Formula, Space group, System, Method, Result, experiment
PdAl2, Fm-3m, -, r2SCAN meta-GGA, heat of formation -0.63 eV/atom, -
zircon-type gadolinium orthovanadate, -, -, Boltzmann equation in the hybrid HSE06, "relative coherence contribution to the lattice thermal conductivity at 300 K (BTE, HSE06) 4.96 %; mean relative phonon linewidth at 300 K (HSE06) 1.9 %", -
IrMn2, Cmmm, -, r2SCAN meta-GGA, net spin moment 0.00 μ_B/atom, -
bismuth trioxide, P-42_1c, -, r2SCAN meta-GGA, mean atomic volume 17.4 Å3/atom, volume 16.91 Å³/atom (diffraction)
Sn3ZnNa2, Cm, -, r2SCAN meta-GGA, spectral bandwidth of optical hyperbolicity 0.00 eV; chroma C* 6; CIE 1976 lightness (L*) 79; a* (redness/greenness) 1; color coordinate b* -6; lowest plasma energy ħω_p over all polarisations 1.87 eV, -
Ba2(CN2)F2, Cmce, temperature: 300, Boltzmann equation in r²SCAN, "κl,avg (300 K, phonon BTE, r2SCAN) 2.53 W m⁻¹ K⁻¹; worst-direction phonon thermal conductivity kph at 300 K (Boltzmann transport, r2SCAN) 1.92 W m⁻¹ K⁻¹; max-to-min anisotropy ratio of the phonon thermal conductivity at 300 K from r²SCAN BTE calculations 1.49; average frequency-normalised phonon linewidth at 300 K (Boltzmann transport, r2SCAN) 5.63 %; relative coherence contribution to the lattice thermal conductivity at 300 K (BTE, r2SCAN) 10.52 %", -
(201)-oriented Tl5Pd2Na5 surface, C2/m, -, r2SCAN meta-GGA, E_surf 0.24 J m-2, -
In4SbTe3, I4/mmm, -, r²SCAN+rVV10, G-modulus 25 GPa; Young's modulus E 64 GPa, -
Ruddlesden–Popper Ti2Sr3O7, I4/mmm, -, G0W0@r²SCAN (with r²SCAN's spin-orbit coupling added), calculated direct QP gap (G₀W₀+SOC) 4.20 eV; calculated difference between the direct and fundamental band gaps (G0W0+SOC) 0.31 eV, -
NiCaAs2O7, P2_1/c, -, r²SCAN+U, G-modulus 43 GPa; Young's modulus E 112 GPa, -
TaNbW2S8, Pmm2, -, HSE06 hybrid DFT, mean atomic volume 20.6 Å3/atom, -
Ta2AlO6, P4_2/mnm, -, r²SCANh, mean atomic volume 10.6 Å3/atom, -
MgIn10O16, R3m, -, HSE06 hybrid DFT, calculated energy band gap 2.49 eV, -
AgAl3As2Te2, P-4m2, -, r2SCAN meta-GGA, "λ (r2SCAN, 0.1 holes/atom) 0.16; r2SCAN ωln for hole doping of 0.1 per atom 9.2 meV; superconducting critical temperature Tc at a hole doping of 0.1 per atom (anisotropic theory, r2SCAN) 0.0 K; r2SCAN-calculated critical temperature for superconductivity at a hole doping level of 0.1 per atom 0.0 K", -
In3Te2, R-3m, -, G0W0@r²SCAN, G0W0 electron lifetime at 2 eV 11.1 fs; G0W0 electron inelastic mean free path at 2 eV 9.4 nm; G0W0 electron inelastic mean free path at 5 eV 2.2 nm; τh at 2 eV (G₀W₀) 8.0 fs; inelastic mean free path (IMFP) of 2 eV holes from G₀W₀ 4.6 nm, -
Mn4Cu3YbO12, Im-3, -, r²SCAN+U, heat of formation -1.79 eV/atom, -